Formula & Symmetry & Case & experimental value & Theory & Remark & Result \\
\hline
YTlSSe & P6$_{3}$mc, no. 186 & (11$\bar{2}$0) slab, 10.1 Å film & - & HSE & - & surface formation energy 0.56 J m⁻² \\
Zr2RuZn & P4/mmm & (110) surface, 4.6 Å film & - & r²SCAN & - & mean nearest-neighbour (NN) spacing 2.670 Å; vertical distance between the film's topmost and bottommost nuclei 2.357 Å; minimum distance between any two atoms 2.611 Å \\
Mg10NiRh7Bi2 & Imm2 & middle pair & - & PET-MAD-S 1.6 (machine-learned potential) & - & pairwise interaction energy ΔE$_{int}$ (positive = repulsive) 0.008 eV \\
D024 TiPt$_{3}$ & - & Cu on the Pt site (site 2 of 2), 1 in 24 & - & GGA-PBEsol & - & substitution energy 0.69 eV \\
TiIrZn$_{2}$ & F$\bar{4}$3m, no. 216 & (110) slab, 12.9 Å film & - & PBEsol+SOC & doubtful: the cells may differ in a second way, such as a distortion that only some of them made, so their differences needn't come from the stated change & electronic DOS in a window of about ±0.2 eV centered on the Fermi energy 0.667 states/eV per atom \\
ScWN3 & P21/m & - & - & HLE16 & - & calculated E$_{g}$ (direct) 1.464 eV \\
RhCo$_{2}$Ni$_{2}$Al$_{5}$ & P4/mmm, no. 123 & - & - & GGA-PBEsol & - & lattice constant a 2.864 Å; c 14.45 Å; crystal density 6.630 g/cm³; mean nearest-neighbour (NN) spacing 2.475 Å; minimum distance between any two atoms 2.454 Å \\
orthorhombic Pt$_{3}$Si & - & - & - & DFT-LDA & - & electronic DOS in a window of about ±0.4 eV centered on the Fermi energy 0.327 states/eV per atom \\
Sc$_{5}$AgSe$_{8}$ & F$\bar{4}$3m, no. 216 & - & - & PET-OMat-S (machine-learned potential) & - & V/N 25.7 Å3/atom \\
SnAsTe3 & R3m & sheet, 2 layers & - & r2SCAN+rVV10+SOC & - & work function 4.95 eV \\
Ca$_{2}$InGaN$_{2}$ & P4mm, no. 99 & - & - & r²SCAN & doubtful & electronic DOS in a window of about ±0.4 eV centered on the Fermi energy 0.114 states/eV per atom \\
Li$_{4}$RuH$_{6}$ & R$\bar{3}$c, no. 167 & neutral Ru vacancy, 44-atom cell, from the pure elements & - & GGA-PBEsol & - & formation energy E$_{f}$ 5.97 eV \\
CsVCl$_{6}$ & F$\bar{4}$3m, no. 216 & (110) slab, 14.2 Å film & - & r²SCAN & - & IP 7.41 eV \\
Ba$_{2}$AgZn$_{3}$Sb$_{4}$ & C222, no. 21 & - & - & v2-sregTM & - & electronic DOS in a window of about ±0.4 eV centered on the Fermi energy 0.239 states/eV per atom \\
Ag$_{2}$Cu$_{2}$Al & P3m1, no. 156 & Au on the Cu site (site 4 of 4), 25% Au & - & rev-vdW-DF2 & - & electronic DOS in a window of about ±0.4 eV centered on the Fermi energy 0.289 states/eV per atom \\
MgZr4Cu & P4/mmm & Au substituting for Mg, 1 in 4 & - & r²SCAN & - & lattice constant a 3.188 Å; c 12.28 Å; ⟨d⟩ from the doped site to its 12 NNs 3.159 Å; volumetric strain based on volume per atom -2.349 % \\
Hf$_{4}$Se$_{7}$Te & P3m1, no. 156 & Cl on the Se site (site 4 of 7), 1 in 21 & - & PET-MAD-S 1.6 (machine-learned potential) & doubtful: it includes the strain energy of another functional's geometry & substitution energy -0.56 eV \\
CoS2 & Pa-3 & - & band gap 0 eV (a metal, no gap) & GGA-PBEsol & - & calculated bandgap energy 0.00 eV \\
TaSn$_{2}$S$_{4}$Se$_{2}$ & C2/m, no. 12 & two-dimensional crystal, 2 layers & - & rVV10 & doubtful: the cells may differ in a second way, such as a distortion that only some of them made, so their differences needn't come from the stated change & cleavage energy 0.37 J m⁻² \\
SrPbO$_{2}$ & P4/mmm, no. 123 & - & - & r²SCAN & - & crystal density 7.794 g/cm³; mean nearest-neighbour (NN) spacing 2.581 Å; average bond length from Sr to its 6 closest atoms 2.592 Å; average bond length from Pb to its 6 closest atoms 2.592 Å \\
NbIrB3 & Cmcm & (001) surface, 7.9 Å film & - & GGA-PBEsol & - & surface formation energy 2.86 J m⁻² \\
ScNiC$_{2}$ & P4/nmm, no. 129 & (100) slab, 10.0 Å film & - & GGA-PBEsol & - & surface formation energy 2.26 J m⁻² \\
WMo7N4 & Pmm2 & neutral Mo vacancy (site 6 of 7), 24-atom cell & - & OFR2 & - & electronic DOS in a window of about ±0.4 eV centered on the Fermi energy 0.550 states/eV per atom \\
La$_{2}$H$_{4}$BrCl & P2/m, no. 10 & - & - & HSE06+D3 & - & crystal density 4.556 g/cm³; mean nearest-neighbour (NN) spacing 2.496 Å; lattice constant a 6.929 Å; unit-cell edge length b 4.004 Å; c 10.65 Å; angle β between the conventional lattice vectors a and c 101.5 degrees \\
Ba$_{4}$HfZrO$_{8}$ & Cmmm, no. 65 & - & - & SCAN & - & hole effective mass (harmonic mean over directions) 1.541 m₀ \\
TiHf$_{2}$NbTe$_{8}$ & P1, no. 1 & - & - & r2SCAN+rVV10 & - & electronic DOS in a window of about ±0.4 eV centered on the Fermi energy 0.445 states/eV per atom \\
PtAu$_{5}$ & Cmmm, no. 65 & (010) slab, 11.9 Å film & - & HSE03 & - & calculated bandgap energy 0.00 eV \\
KNaEuNbO$_{5}$ & P4/nmm, no. 129 & (100) slab, 8.5 Å film & - & GGA-PBEsol & - & surface formation energy 0.75 J m⁻² \\
Sc$_{3}$In$_{2}$Al$_{3}$N$_{8}$ & R3m, no. 160 & - & - & GGA-PBEsol & - & bulk elastic modulus 217 GPa \\
HfTiSe$_{4}$ & - & two-dimensional crystal & - & DFT-LDA & - & work function 5.54 eV \\
La$_{6}$Sc$_{3}$Pd$_{2}$Ir$_{10}$Sb$_{9}$ & C2, no. 5 & middle pair & - & optPBE-vdW & doubtful: it includes the strain energy of another functional's geometry & pairwise interaction energy ΔE$_{int}$ (positive = repulsive) 0.068 eV \\
InGa$_{3}$Al$_{2}$N$_{6}$ & P3m1, no. 156 & Cd on the Ga site (site 1 of 3), 1 in 12 & - & r²SCAN & - & lattice constant a 3.224 Å; c 15.86 Å; ⟨d⟩ from the doped site to its 4 NNs 2.172 Å; volumetric strain based on volume per atom 1.315 % \\